Gd2Si2O7 (Pnma, #62) / Boltzmann equation in r2SCAN / share of the lattice thermal conductivity that is tunnelling between modes at 300 K by the Boltzmann equation in r2SCAN: 7.03 % / mean width of the phonons, as a share of their frequency, at 300 K by the Boltzmann equation in r2SCAN: 1.80 %
ordered AlSb0.5P0.5 (P-4m2, #115) / HSE06 / computed least direct gap: 1.25 eV / computed band gap with spin-orbit coupling: 1.07 eV / density: 3.48 g/cm³ / energy above competing phases: 77 meV/atom
intermetallic Y4PdCd (F-43m, #216) / r2SCAN / energy of formation: -0.47 eV per atom
cubic La2O3, (110) slab / r2SCAN+rVV10 / surface energy: 1.07 J/m²
Zr2BN (Cmcm) / r2SCAN / phonon-limited resistivity at 300 K along the best direction: 25.67 μΩ cm
Si2Se (Cmcm, #63) / B3LYP (remark: without LO-TO splitting) / top optical phonon: 523 cm⁻¹
Y5Hf3N8 (R-3m) / r2SCAN / bulk modulus: 209 GPa
zinc hafnium telluride (ZnHfTe) (P4/nmm, #129) / r2SCAN / energy of formation: -0.35 eV per atom
CsMgNbO4 (F-43m) / r2SCAN / shear modulus: 16 GPa / Young's modulus: 45 GPa
zinc-blende ZnTe / HSE06 / complexity factor of the electrons in HSE06: 0.9 / electron mass in HSE06, in the lightest direction: 0.12 mₑ / electron mass in HSE06, in the heaviest direction: 0.12 mₑ / least vertical distance from the electrons' band to the next, near its edge, in HSE06: 2.98 eV / assured complexity factor of the electrons in HSE06: 0.9 / assured density-of-states mass of the electrons in HSE06: 0.12 mₑ
RbAuS3 (C2/c) / r2SCANh / computed least direct gap: 2.95 eV / density: 4.40 g/cm³ / energy above competing phases: 18 meV/atom
copper indium tin sulfide (CuInSnS4) (Imma, #74) / AMSET without the carriers' screening of phonons (r2SCAN's bands fitted to HSE06's, with spin-orbit coupling) / share of polar phonons in the pure crystal's scattering of holes at 600 K: 94 % / ratio of the best axis's peak power factor with holes at 600 K by AMSET to the worst axis's at that doping: 1.2 / peak power factor with holes at 600 K by AMSET along the best axis: 27.0 μW/(cm K²) / conductivity with 10¹⁹ holes per cm³ at 600 K by AMSET: 9 S/cm / mobility with 10¹⁹ holes per cm³ at 600 K by AMSET: 5 cm²/(V s)
Bi3O2S3 (I4/mmm) / HSE06 / computed band gap: 0.93 eV
SeF4 (P212121, #19) / r2SCAN+D4 / bulk modulus: 11 GPa
B2 SrCd, (321) slab / r2SCAN / work function: 2.72 eV
Mo2O3 (R-3c) / Boltzmann equation in r2SCAN (remark: without scattering by electrons) / ratio of the best direction's lattice thermal conductivity to the worst's at 300 K by the Boltzmann equation in r2SCAN: 1.41 / lattice thermal conductivity in r2SCAN at 300 K in the worst direction: 34.46 W/(m K) / mean lattice thermal conductivity at 300 K by the Boltzmann equation in r2SCAN: 39.13 W/(m K)
NaBa2LaTi4O12 (I4/mmm, #139) / r2SCAN / density: 5.58 g/cm³ / energy above competing phases: 24 meV/atom / cohesive energy: 6.44 eV/atom
ordered Mg0.25Zn0.75O (Cm, #8) / HSE06 / computed band gap: 3.06 eV [measured: Mg0.25Zn0.75O (alloy, P63mc): band gap = 3.83 eV (film, optical absorption)]
SnGe2O6 (P42/mnm, #136) / r2SCAN+rVV10 / energy of formation: -1.88 eV per atom
zirconium tin oxide (ZrSnO4) (P2/c, #13), (111) slab / r2SCAN+rVV10 / surface energy: 1.54 J/m²
orthorhombic PdS2 / HSE06, on the structure from r2SCAN+rVV10, of the electrons alone, at long wavelengths / birefringence in HSE06: 1.169 / refractive index in HSE06: 3.113
BaPdSi (P213) / r2SCAN / net moment: 0.00 μB per atom
Ca(N3)2 (Fddd, #70) / HSE06 / volume: 13.4 Å³ per atom
ordered AgAlSe0.5S1.5 (C2, #5) / r2SCAN+rVV10 / density: 4.25 g/cm³ / energy above competing phases: 3 meV/atom / cohesive energy: 4.06 eV/atom